First-principles data

Formula	Symmetry	Case	Theory	Result	expt.
CoNi2Be3	P6_3/mmc	-	r²SCAN	atomic volume 9 Å³ per atom	-
Cu3In2Ga3P2S6	I-42m	-	r2SCAN+rVV10	incompressibility 82 GPa	-
Ag2HfIrO5	P42/mcm	-	r²SCAN	maximum local moment m_max 0.98 μ_B; Js 0.00 T; FM stabilisation energy against the most favourable competing order -66 meV per magnetic atom	-
Sr2Lu2O5	Cmcm	-	r²SCAN	net spin moment 0.0 μ_B/atom	-
Mn5C2	C2/c	-	r²SCAN	atomic volume 10 Å³ per atom	volume 9.66 Å³/atom (298 K, diffraction)
Ta2VN5	P2_1/c	-	r²SCAN	theoretical electronic band gap 1.0 eV	-
CoPt2IrTe6	R3m	-	r2SCAN+rVV10	atomic volume 23 Å³ per atom	-
Fe9(OH)27·5H2O	P1	-	r2SCAN+U+rVV10	incompressibility 35 GPa	-
RbBa5Nb2Te10	I422	(301) surface	r²SCAN	surface energy per unit area 0.3 J m-2	-
Mn4BiAs2	R-3m	-	r²SCAN	net spin moment 0.0 μ_B/atom	-
Ti2Co3CuGa2	P4/nmm	-	GGA-PBEsol	E_form -0.5 eV/atom	-
Ni2VGe	P6_3/mmc	-	GGA-PBEsol	atomic volume 12 Å³ per atom	-
Ga7C	Fmm2	-	r²SCAN	net spin moment 0.0 μ_B/atom	-
half-Heusler LiMnAs	-	-	r²SCAN	modulus of rigidity 40 GPa; Young's modulus 96 GPa	-
LiCoN	Pnma	-	r²SCAN	atomic volume 10 Å³ per atom	-
MnVI4	Fdd2	-	r2SCAN+U+rVV10	incompressibility 31 GPa	-